Compound & Space group & Case & Functional & Result & experimental value \\
\hline
Ni2·H2O & Cmm2 & - & r²SCAN+rVV10 & volume 8 Å³ per atom & - \\
cobalt ditelluride & R-3m & - & r²SCAN+rVV10 & volume 25 Å³ per atom & CoTe2 (Pnnm): volume = 21.60 Å³/atom (diffraction) \\
Sc4Co2Pd5Sn4 & P-42m & - & r2SCAN meta-GGA & bulk modulus 124 GPa & - \\
orthorhombic zinc germanium dinitride & Pna2_1 & - & HSE06 hybrid DFT & calculated band gap 3.3 eV & band gap = 3.3 eV (orthorhombic) \\
Ca2TaTe4 & P-1 & - & r2SCAN meta-GGA & volume 32 Å³ per atom & - \\
Mo6Co5Si7 & Ama2 & (011) surface, no spin & r2SCAN meta-GGA & surface energy 2.2 J/m² & - \\
Fe5ZnAl9 & I4 & - & r2SCAN meta-GGA & net magnetic moment 0.0 μB per atom & - \\
SrRuO4 & Pbcm & - & r2SCAN meta-GGA & density 5.67 g/cm³; cohesive energy 5.01 eV/atom; states at Fermi level 0.316 per eV per atom & - \\
CoRu & P6_3/mmc & (10-10) facet & r2SCAN meta-GGA & work function 4.7 eV & - \\
Al2O2(CO3) & P-1 & - & HSE06+D3 & formation energy -2.5 eV per atom & - \\
ZnPtO2 & Pmna & - & r2SCAN meta-GGA & volume 12 Å³ per atom & - \\
NaLaTc2O6 & Pmc2_1 & - & HSE06 hybrid DFT & formation energy -2.2 eV per atom & - \\